## omega-WB2
DFT-r2SCAN results
mean atomic volume: 9.1 A^3/atom
experimental value: volume = 8.91 Å³/atom (diffraction)

## PbCrO4 (P21/c)
r²SCAN+D4 results
mean atomic volume: 14.7 A^3/atom
experimental value: volume = 14.67 Å³/atom (diffraction)

## demicheleite-(I) (BiSI)
revPBE+D3 results
mean atomic volume: 28.8 A^3/atom
experimental value: volume = 29.62 Å³/atom (diffraction)

## cubic Laves phase Al2La
vdW-DF-cx results
mean atomic volume: 21.9 A^3/atom

## C14 Mn2Sc
DFT-PBE results
mean atomic volume: 14.0 A^3/atom

## alpha-FeP4 (P21/c)
r²SCANh results
mean atomic volume: 14.3 A^3/atom
experimental value: FeP4 (C2221): volume = 14.13 Å³/atom (diffraction)

## K2ReH9 (potassium rhenium hydride) (#189)
vdW-DF3-opt2 results
mean atomic volume: 11.6 A^3/atom
experimental value: volume = 12.23 Å³/atom (diffraction)

## CsCl-type CdTm
BLYP results
mean atomic volume: 26.3 A^3/atom
experimental value: volume = 24.21 Å³/atom (diffraction)

## Cs2PdSe8 (cesium palladium selenide) (#142)
r²SCAN0 results
mean atomic volume: 34.3 A^3/atom

## In2Te3 (indium telluride) (#44)
HSE06+D3 results
mean atomic volume: 33.9 A^3/atom
experimental value: In2Te3 (F-43m): volume = 35.18 Å³/atom (diffraction)

## AlTa4C3 MAX phase
revPBE+D3 results
mean atomic volume: 12.5 A^3/atom
experimental value: volume = 12.64 Å³/atom (293 K, diffraction)

## MoPt2-type Pt2V
DFT (LDA) results
mean atomic volume: 13.9 A^3/atom
experimental value: volume = 14.39 Å³/atom (diffraction)

## monoclinic GeP (#12)
DFT-HSE06 results
remark: it relaxed far from the starting structure
mean atomic volume: 24.5 A^3/atom
experimental value: volume = 20.75 Å³/atom (90 K, diffraction)

## Zr2Co intermetallic (#140)
DFT-r2SCAN results
mean atomic volume: 18.6 A^3/atom
experimental value: volume = 18.62 Å³/atom (diffraction)

## beta-MgMoO4 (C2/m)
LAK results
mean atomic volume: 13.4 A^3/atom
experimental value: volume = 13.23 Å³/atom (293 K, diffraction)

## SmCrO3 (samarium chromium oxide) (#62)
DFT-r2SCAN results
mean atomic volume: 11.3 A^3/atom
experimental value: SmCrO3 (Pm-3m): volume = 11.50 Å³/atom (diffraction)

## MoNa3O4Cl (#129)
optB88-vdW results
mean atomic volume: 16.6 A^3/atom
experimental value: volume = 16.66 Å³/atom (296 K, diffraction)

## farringtonite Mg3(PO4)2 (P21/c)
optB88-vdW results
mean atomic volume: 12.3 A^3/atom
experimental value: volume = 12.18 Å³/atom (diffraction)

## NdPO4 (P21/c)
r²SCAN0 results
mean atomic volume: 12.1 A^3/atom
experimental value: volume = 12.14 Å³/atom (diffraction)

## ZnAs (Pbca)
revPBE results
mean atomic volume: 20.6 A^3/atom
experimental value: volume = 19.49 Å³/atom (300 K, diffraction)

## Pb2MnO4 (lead manganese oxide) (#114)
PBE+U results
mean atomic volume: 16.1 A^3/atom
experimental value: volume = 14.98 Å³/atom (diffraction)

## cotunnite-type SrH2 (#62)
MS2 results
mean atomic volume: 14.7 A^3/atom
experimental value: volume = 14.93 Å³/atom (293 K, diffraction)

## Mn2SiO4 (Pnma)
SCAN results
mean atomic volume: 11.4 A^3/atom
experimental value: volume = 11.62 Å³/atom (diffraction)

## beta-NaFeO2-type ZnGeN2
vdW-DF2 results
mean atomic volume: 12.5 A^3/atom
experimental value: volume = 11.40 Å³/atom (diffraction)

## Os (P63/mmc)
B3LYP results
mean atomic volume: 14.4 A^3/atom
experimental value: volume = 13.99 Å³/atom (diffraction)

## kagome Bi5Ti3Cs
BLYP results
mean atomic volume: 35.6 A^3/atom

## Cu12Sb4S13 (#217)
PBE+D3 results
mean atomic volume: 18.3 A^3/atom
experimental value: volume = 19.00 Å³/atom (295 K, diffraction)

## spinel Cr2HgS4
DFT-PBEsol results
mean atomic volume: 18.7 A^3/atom

## Bi2Ba3TeO9 (#165)
BLYP results
mean atomic volume: 17.7 A^3/atom
experimental value: volume = 16.41 Å³/atom (diffraction)

## ScAg2 (I4/mmm)
RPBE results
mean atomic volume: 19.8 A^3/atom

## rocksalt LuN
r²SCAN+D3 results
mean atomic volume: 13.2 A^3/atom
experimental value: volume = 13.53 Å³/atom (diffraction)

## CuP2 (copper phosphide) (#14)
SCAN results
mean atomic volume: 15.8 A^3/atom
experimental value: volume = 16.14 Å³/atom (diffraction)